Task: estimate the r²SCAN result for the (100) surface of CoCu in C2/m (16.2 Å film) (remark: doubtful: it includes the strain energy of another functional's geometry).
Answer: surface energy per unit area 1.84 J/m²

Q: What does PBE+D3(BJ) give for Bi3SbTe6 in Pm?
A: The a is 7.552 Å, the b lattice parameter is 4.355 Å, the c is 10.39 Å, the density is 7.579 g/cm^3, the average nearest-neighbor distance ⟨dNN⟩ is 3.066 Å and the conventional unit-cell parameter β is 104.0 degrees.

Task: estimate the PBEsol+D3 result for AlGa5PN5 in Cm (remark: doubtful: it includes the strain energy of another functional's geometry).
Answer: formation energy -0.54 eV/atom

Task: estimate the HSE result for a neutral O vacancy in Ba2LaTaO6 in R-3 (30-atom cell).
Answer: theoretical largest energy gap near the Fermi level 3.460 eV and theoretical ε(lowest unoccupied) − ε(highest occupied) 0.922 eV

Task: estimate the GGA-PBEsol result for the (100) surface of TaNb4Ru5 in C2/m (6.6 Å film).
Answer: theoretical electronic band gap 0.00 eV

Q: What does GGA-PBE give for Al substituting for Sn in a sheet of SnBiSbTe4 (1 in 4) (remark: doubtful: the moment doesn't fit the electron count, so bands are partly filled on this k-mesh)?
A: The total spin moment per cell is 0.770 μ_B and the largest atomic spin magnetic moment is 0.092 μ_B.

Task: estimate the LDA result for Ga replacing Zn (site 2 of 3) in 9R-ZnS in R3m (doped with 8.33% gallium) (remark: doubtful).
Answer: total spin moment per cell 0.001 μ_B and largest atomic spin magnetic moment 0.000 μ_B

Task: estimate the SevenNet-l3i5 (machine-learned potential) result for the (110) facet of C11b CuHf2 (8.8 Å thick film).
Answer: surface energy per unit area 1.40 J/m²

Task: estimate the GGA-PBE result for the (101) facet of CdCaF4 in P4/mmm (12.7 Å thick film).
Answer: average nearest-neighbor distance ⟨dNN⟩ 2.360 Å, geometric slab thickness excluding atomic radii 11.13 Å and shortest interatomic contact 2.346 Å

Task: estimate the optB88-vdW result for neutral W on the Mo site (site 2 of 2) in Mo2WTaSe8 in Pmm2 (24-atom cell, chemical potentials of the pure elements) (remark: doubtful: it includes the strain energy of another functional's geometry).
Answer: energy of formation 0.37 eV

Q: What does PBE+D3 give for a neutral Sn vacancy (site 2 of 2) in Sn3GeO8 in Immm (24-atom cell, from the pure elements)?
A: The energy of formation is 10.95 eV.

Task: estimate the GGA-PBE result for a sheet of 2H-MoTe2 in P63/mmc (3 layers) (remark: doubtful).
Answer: mh* (harmonic average over directions) 1.970 m₀

Task: estimate the r²SCAN result for the (100) surface of Rb2SiBrI5 in I4mm (7.9 Å film).
Answer: E_vac − E_CBM 4.95 eV

Task: estimate the r²SCAN result for the (10-10) facet of NbTa2C3 in P-3m1 (13.7 Å thick film).
Answer: electronic density of states near the Fermi level (within about 0.2 eV) 0.259 states/eV per atom

Q: What does SevenNet-l3i5 (machine-learned potential) give for the (001) surface of TiAl2 in I41/amd (18.1 Å film)?
A: The surface energy per unit area is 1.46 J/m².

Q: What does PET-OMat-S (machine-learned potential) give for LiNaSe in F-43m?
A: The G_VRH is 9.96 GPa, the isotropic Young's modulus in the Voigt–Reuss–Hill (VRH) scheme is 26.65 GPa, the single-crystal elastic constant C11 is 49.69 GPa, the single-crystal elastic constant C12 is 16.14 GPa and the single-crystal elastic constant C44 is 6.93 GPa.

Q: What does PET-OMat-S (machine-learned potential) give for As replacing Ge in SiGe in Imm2 (in-plane biaxial strain of -1%, (001)-oriented ({100} in the tetragonal setting), 1 of 16 sites doped)?
A: The substitution energy is 0.19 eV.

Task: estimate the GGA-PBEsol result for Co in Fm-3m.
Answer: V/N 10.4 Å³ per atom
Experimentally, it has a volume of 11.13 Å³/atom (291 K, diffraction).

Q: What does LDA give for a neutral Si-on-Co antisite in Co3NiSi8 in Pm-3m (24-atom cell)?
A: The average outward displacement of the defect's nearest neighbors is 0.130 Å and the maximum atomic displacement in the host lattice is 0.130 Å.

Q: What does optB88-vdW give for In replacing Pb (site 1 of 4) in Pb6S5Se in P2/m (site fraction 1/12) (remark: doubtful: it includes the strain energy of another functional's geometry)?
A: The substitution energy is 0.75 eV.

Task: estimate the GGA-PBEsol result for the (11-20) surface of WC-type MoN in P-6m2 (7.2 Å film).
Answer: electronic density of states near the Fermi level (within about 0.2 eV) 0.673 states/eV per atom

Task: estimate the rev-vdW-DF2 result for W4TeS3Se4 in Pm.
Answer: formation energy -0.63 eV/atom

Task: estimate the PBE+D3(BJ) result for a nanosheet of Re3S4Cl in P-1 (2L).
Answer: E_vac − E_CBM 5.31 eV

Q: What does PBE+D3(BJ) give for NbScS2Se2 in C2/m?
A: The formation energy is -1.20 eV/atom.

Q: What does r²SCAN give for Al2Ti5C3 MAX phase?
A: The electronic density of states near the Fermi level (within about 0.4 eV) is 0.310 states/eV per atom.

Task: estimate the PW91 result for Zn2Mg2TeSe3 in R3m.
Answer: mh* (harmonic average over directions) 0.380 m₀

Q: What does r²SCAN give for the (110) facet of Heusler AlRu2Nb (4.3 Å thick film)?
A: The workfunction is 4.61 eV.

Task: estimate the GGA-PBE result for the (001) facet of Sn4Ge3 in C2/m (18.5 Å thick film).
Answer: workfunction 4.15 eV

Q: What does optB88-vdW give for W3HfO8 in C2/m?
A: The V/N is 11.7 Å³ per atom.

Q: What does vdW-DF-cx give for the (110) facet of zinc-blende CdS in F-43m (8.4 Å thick film) (remark: doubtful: it includes the strain energy of another functional's geometry)?
A: The surface energy per unit area is 0.50 J/m².

Q: What does PET-OMAD-S (machine-learned potential) give for AlGa2InSb3As in Cm?
A: The formation energy is -0.12 eV/atom.

Q: What does rSCAN give for a slab model of the (100) surface of TiZrO4 (roughly 8 Å in thickness, outermost O sites occupied by Se)?
A: The E_vac − E_CBM is 4.60 eV.